Benchmark for CeB4O6(OH)2Cl (Cc)

Volume
- calculated, r²SCAN+U: 10.76 Å³/atom
- measured: 10.78 Å³/atom (295 K, diffraction)